Calculated properties

Formula & Space group & Case & experiment & Method & Remark & Highest zone-center phonon frequency [cm-1] \\
\hline
HfSiO$_4$ & #30 & lattice parameters set to SiGeO$_4$ values & unstrained HfSiO4 (I41/amd): highest zone-centre phonon 1022 cm⁻¹ (powder, Raman spectroscopy) & r²SCAN & without LO-TO splitting & 1124 \\
beta-TeO$_3$ & - & uniaxial [0001] strain of +3% & - & PBEsol & without LO-TO splitting & 769 \\
Zr$_2$Si & #140 & - & - & PET-OMat-S (machine-learned potential) & without LO-TO splitting & 330 \\
PtCuW$_2$ & #123 & - & - & PET-MAD-S 1.6 (machine-learned potential) & without LO-TO splitting & 192 \\
IrTaSi & #216 & uniaxial [111] strain of -4.5% & - & r²SCAN & without LO-TO splitting & 329 \\
Ga$_3$In$_3$P$_4$Sb$_2$ & #156 & +4.5% [11-20]/[1-100] shear strain & - & GAM & without LO-TO splitting & 343 \\
stannite-type SnHgCu$_2$Te$_4$ & - & - & - & PBEsol & without LO-TO splitting & 184 \\
2H-CuScO$_2$ & - & +2% strain along [0001], no Poisson relaxation & - & PBEsol & without LO-TO splitting & 699 \\
Ge3Pb11 & R3m & - & - & MACE-MPA-0 (machine-learned potential) & without LO-TO splitting & 158 \\
PtMoZrHf & #99 & - & - & PBEsol & without LO-TO splitting & 223 \\
Cd$_5$MgS$_2$Te$_4$ & #156 & under 3 GPa & - & HISS & without LO-TO splitting & 396 \\
Zn$_3$BeTe$_4$ & #121 & -2% (001) biaxial strain & - & PBEsol & without LO-TO splitting & 461 \\
ordered Ga$_{0.75}$Al$_{0.25}$As$_{0.5}$Sb$_{0.5}$ & #156 & -2% (11-20) biaxial strain & - & PBEsol & without LO-TO splitting & 357 \\
ordered Al$_{0.5}$In$_{0.5}$P$_{0.25}$As$_{0.25}$Sb$_{0.5}$ & #8 & uniaxial [100] strain of -0.5% & - & r²SCAN & without LO-TO splitting & 355 \\
Ni$_3$Co & #139 & - & - & r²SCAN & without LO-TO splitting & 280 \\
BiIn$_2$SbS$_2$ & #8 & - & - & r²SCAN+D3(BJ) & without LO-TO splitting & 275 \\
cubic TaC & - & uniaxial [111] strain of +3% & - & HSE06 & without LO-TO splitting & 559 \\
Al$_4$TaTi$_3$ & #5 & - & - & PBEsol & without LO-TO splitting & 384 \\
MoTa$_4$ & #166 & +2.25% strain along [11-20], no Poisson relaxation & - & EAM (force field) & without LO-TO splitting & 183 \\
ordered Hg$_{0.25}$Zn$_{0.75}$Se$_{0.5}$Te$_{0.5}$ & #156 & uniaxial [11-20] strain of +3% & - & Stillinger-Weber (force field) & without LO-TO splitting & 314 \\
ordered W$_{0.5}$Mo$_{0.5}$S$_{1.5}$Te$_{0.5}$ & #156 & - & - & r²SCAN+D3(BJ) & without LO-TO splitting & 458 \\
Ca$_4$LiP$_3$N$_6$ & #229 & lattice parameters set to LiCa$_4$B$_3$N$_6$ values & - & SevenNet-0 (machine-learned potential) & without LO-TO splitting & 1163 \\
Al2S2Se & Cc & - & - & r²SCAN & without LO-TO splitting & 504 \\
CuGePS & #160 & +1.12% [1-100]/[11-20] shear strain & - & PET-OMAD-S (machine-learned potential) & without LO-TO splitting & 398 \\